## Cr₅Ca₂O₁₀ (P1̄)
r2SCAN+U results
largest local moment: 2.35 μB
saturation magnetization: 0.00 T
energetic preference for ferromagnetism over the lowest-lying alternative ordering: -6.8 meV per magnetic atom

## CoCs₃I₅ (P6₃mc)
GGA-PBE results
largest local moment: 2.32 μB
saturation magnetization: 0.00 T
energetic preference for ferromagnetism over the lowest-lying alternative ordering: 0.0 meV per magnetic atom

## VMnKO₄ (I4̄)
r2SCAN+U results
largest local moment: 3.99 μB
saturation magnetization: 0.00 T
energetic preference for ferromagnetism over the lowest-lying alternative ordering: -5.4 meV per magnetic atom

## TiMgH₄ (P4/mmm)
r²SCAN results
largest local moment: 0.82 μB
saturation magnetization: 0.00 T
energetic preference for ferromagnetism over the lowest-lying alternative ordering: -111 meV per magnetic atom

## VFeMnTe₃ (R3m)
GGA-PBE results
largest local moment: 4.07 μB
saturation magnetization: 0.00 T
absolute value of the spin polarization at E_F: 0.0 %
energetic preference for ferromagnetism over the lowest-lying alternative ordering: -71 meV per magnetic atom

## GaMn₂Li₂Te₅ (C2)
r²SCAN results
largest local moment: 4.26 μB
saturation magnetization: 0.34 T
absolute value of the spin polarization at E_F: 100 %
energetic preference for ferromagnetism over the lowest-lying alternative ordering: 29 meV per magnetic atom

## RuTiF₈ (P2₁/c)
r2SCAN+U results
largest local moment: 1.07 μB
saturation magnetization: 0.00 T
energetic preference for ferromagnetism over the lowest-lying alternative ordering: -8 meV per magnetic atom

## MgCrF6 (R-3)
r2SCAN+U results
largest local moment: 1.64 μB
saturation magnetization: 0.24 T
energetic preference for ferromagnetism over the lowest-lying alternative ordering: 1 meV per magnetic atom

## europium(II) orthophosphate (Eu₃(PO₄)₂) (P3̄m1)
r2SCAN+rVV10 results
largest local moment: 6.82 μB
saturation magnetization: 1.41 T
energetic preference for ferromagnetism over the lowest-lying alternative ordering: 3 meV per magnetic atom

## NaFePd2 (Fm-3m)
r²SCAN results
largest local moment: 3.49 μB
saturation magnetization: 0.74 T
absolute value of the spin polarization at E_F: 75 %
energetic preference for ferromagnetism over the lowest-lying alternative ordering: 17 meV per magnetic atom

## CrScF₅ (C2/c)
r2SCAN+U+rVV10 results
remark: the magnetic order is undecided
largest local moment: 3.04 μB
saturation magnetization: 0.47 T
energetic preference for ferromagnetism over the lowest-lying alternative ordering: 0.0 meV per magnetic atom

## V5F18 (C2/m)
r2SCAN+U results
remark: the magnetic order is undecided
largest local moment: 1.53 μB
saturation magnetization: 0.14 T
energetic preference for ferromagnetism over the lowest-lying alternative ordering: 0.0 meV per magnetic atom

## ReMg₂H₆ (Fm3̄m)
r²SCAN results
largest local moment: 0.33 μB
saturation magnetization: 0.15 T
absolute value of the spin polarization at E_F: 100 %
energetic preference for ferromagnetism over the lowest-lying alternative ordering: 35 meV per magnetic atom

## VRh₂Sb (I4/mmm)
GGA-PBE results
largest local moment: 1.62 μB
saturation magnetization: 0.00 T
absolute value of the spin polarization at E_F: 0.0 %
energetic preference for ferromagnetism over the lowest-lying alternative ordering: -42.4 meV per magnetic atom

## Ni3AsO6 (P2/m)
r2SCAN+U results
largest local moment: 1.68 μB
saturation magnetization: 0.11 T

## Mn2FeO3F (R-3m)
r2SCAN+U results
largest local moment: 4.15 μB
saturation magnetization: 0.71 T
energetic preference for ferromagnetism over the lowest-lying alternative ordering: -234 meV per magnetic atom

## InEu₂NaSe₄ (Cmmm)
r2SCAN+rVV10 results
remark: the magnetic order is undecided
largest local moment: 6.73 μB
saturation magnetization: 0.75 T
absolute value of the spin polarization at E_F: 84 %
energetic preference for ferromagnetism over the lowest-lying alternative ordering: 2 meV per magnetic atom

## Cr₄Mn₃As₂Te₆ (R3̄m)
r2SCAN+rVV10 results
largest local moment: 4.29 μB
saturation magnetization: 0.93 T
absolute value of the spin polarization at E_F: 99 %
energetic preference for ferromagnetism over the lowest-lying alternative ordering: 26 meV per magnetic atom

## α-MnAs (P63/mmc)
r²SCAN results
largest local moment: 3.73 μB
saturation magnetization: 1.23 T
absolute value of the spin polarization at E_F: 7 %
energetic preference for ferromagnetism over the lowest-lying alternative ordering: 74.6 meV per magnetic atom
experiment: ordered moment 3.5 μB (NiAs type, powder, for Mn, 130 K, magnetic form factor extrapolated to zero scattering vector, neutron diffraction), saturation magnetisation 1.09 T (extrapolated to 0 K)

## Ir₂CoSe₄ (Fd3̄m)
r2SCAN+rVV10 results
largest local moment: 2.14 μB
saturation magnetization: 0.00 T
energetic preference for ferromagnetism over the lowest-lying alternative ordering: -106 meV per magnetic atom

## CrCoCs₂S₄ (C2)
r²SCAN results
largest local moment: 2.11 μB
saturation magnetization: 0.00 T
energetic preference for ferromagnetism over the lowest-lying alternative ordering: -47 meV per magnetic atom

## Ba5PtAs3 (P63/mcm)
r²SCAN results
largest local moment: 0.14 μB
saturation magnetization: 0.02 T
absolute value of the spin polarization at E_F: 62 %
energetic preference for ferromagnetism over the lowest-lying alternative ordering: 4 meV per magnetic atom

## Pt₂CoNiO₆ (R3)
r2SCAN+U results
largest local moment: 2.56 μB
saturation magnetization: 0.00 T
energetic preference for ferromagnetism over the lowest-lying alternative ordering: -4 meV per magnetic atom

## Li2CoSnO4 (I-4m2)
r2SCAN+U results
largest local moment: 2.58 μB
saturation magnetization: 0.00 T
energetic preference for ferromagnetism over the lowest-lying alternative ordering: -49 meV per magnetic atom

## Co₃BaO₆ (Cmcm)
r²SCAN results
largest local moment: 0.25 μB
saturation magnetization: 0.00 T
absolute value of the spin polarization at E_F: 0.0 %
energetic preference for ferromagnetism over the lowest-lying alternative ordering: 0.0 meV per magnetic atom

## CrAlMgO₄ spinel (Imma)
r2SCAN+U results
largest local moment: 2.44 μB
saturation magnetization: 0.00 T
energetic preference for ferromagnetism over the lowest-lying alternative ordering: -16 meV per magnetic atom

## LiCoGa2 (Fm-3m)
r²SCAN results
remark: the magnetic order is undecided
largest local moment: 0.50 μB
saturation magnetization: 0.00 T
absolute value of the spin polarization at E_F: 0.0 %
energetic preference for ferromagnetism over the lowest-lying alternative ordering: -3 meV per magnetic atom

## Ca5Ni2N6 (I4/mmm)
r²SCAN results
largest local moment: 1.07 μB
absolute value of the spin polarization at E_F: 28 %
energetic preference for ferromagnetism over the lowest-lying alternative ordering: -21 meV per magnetic atom

## dicalcium cuprate (Ca₂CuO₃) (Immm)
r²SCAN results
largest local moment: 0.48 μB
saturation magnetization: 0.00 T
energetic preference for ferromagnetism over the lowest-lying alternative ordering: -84 meV per magnetic atom
experiment: ordered moment 0.09 μB (quasi one-dimensional corner-sharing Cu-O chain structure, single crystal, for Cu, zero-field muon spin relaxation)

## Fe₂LiOF₅ (Cm)
PBE+U results
largest local moment: 3.77 μB
saturation magnetization: 0.00 T
energetic preference for ferromagnetism over the lowest-lying alternative ordering: -231 meV per magnetic atom

## Zn₂Fe₂CsAs₃ (P4mm)
GGA-PBE results
largest local moment: 1.99 μB
saturation magnetization: 0.00 T
absolute value of the spin polarization at E_F: 0.0 %
energetic preference for ferromagnetism over the lowest-lying alternative ordering: -91 meV per magnetic atom

## GdPt2Si2 (I4/mmm)
r²SCAN results
largest local moment: 7.10 μB
saturation magnetization: 0.00 T
absolute value of the spin polarization at E_F: 0.0 %
energetic preference for ferromagnetism over the lowest-lying alternative ordering: -10 meV per magnetic atom